Calculated properties

crystal; symmetry; system; theory; remark; result; experiment
Th3P4-type La3Se4; -; -; r2SCAN+rVV10; -; volume 26.5 Å³/atom; volume = 26.45 Å³/atom (diffraction)
Nb5Ga3; I4/mcm; -; vdW-DF2; -; formation energy -0.17 eV/atom; formation enthalpy = -212 kJ/mol (give or take 0.018, by direct synthesis calorimetry)
orthorhombic Sb2Se3; -; -; AM05; -; volume 27.7 Å³/atom; volume = 26.92 Å³/atom (diffraction)
aragonite CaCO3; Pnma; -; revPBE+D3; -; static dielectric constant 10.8; static permittivity = 8.18 (powder, coaxial line at 900 MHz)
H-form P4O10; -; -; rVV10; -; volume 14.0 Å³/atom; volume = 14.48 Å³/atom (diffraction)
CoP; Pnma; -; revTPSS; -; "isotropic shear modulus 123 GPa; isotropic Young's modulus 312 GPa; isotropic Poisson's ratio 0.266; elastic constant C11 391 GPa; elastic constant C12 161 GPa; elastic constant C13 130 GPa"; -
cubic BaF2; Fm-3m; -; DFT (r2SCAN); -; formation energy -4.15 eV/atom; formation enthalpy = -1209 kJ/mol, or -4.177 eV/atom (fluorite)
ferroelectric Sn2P2S6; -; geometry: r2SCAN; TASK; -; theoretical band gap 3.00 eV; -
BaFe12O19; P63/mmc; -; r2SCAN+U; -; "lattice constant a 5.912 Å; lattice constant c 23.184 Å"; a = 5.9, c = 23.22 Å (M-type hexaferrite, powder, X-ray diffraction)
rock-salt SnTe; Fm-3m; -; r2SCAN+D4; "negative for an imaginary frequency, so the structure is unstable in this method; without LO-TO splitting"; highest zone-center phonon -38 cm-1; zone-centre TO phonon = 3.2 meV (rock salt, 4 K)
MoPt; Pmma; -; MS2; -; "lattice constant a 4.455 Å; lattice constant b 2.714 Å; lattice constant c 4.922 Å"; a = 4.475, b = 2.729, c = 4.914 Å (on the paper's own axes)
CsYZnSe3; Cmcm; -; vdW-DF2; -; volume 32.8 Å³/atom; volume = 29.82 Å³/atom (153 K, diffraction)
Heusler Ni2NbGa; Fm-3m; -; HSE06+D3; -; lattice constant a 5.844 Å; a = 5.956 Å (experimental value quoted from Waki et al.)
NH4Cl; P-43m; -; RPBE; -; volume 10.8 Å³/atom; -
NaB15; Imma; -; r2SCAN0; -; theoretical band gap 1.26 eV; -
Bi2Mo2O9; P2_1/c; -; vdW-DF-cx; -; formation energy -1.79 eV/atom; -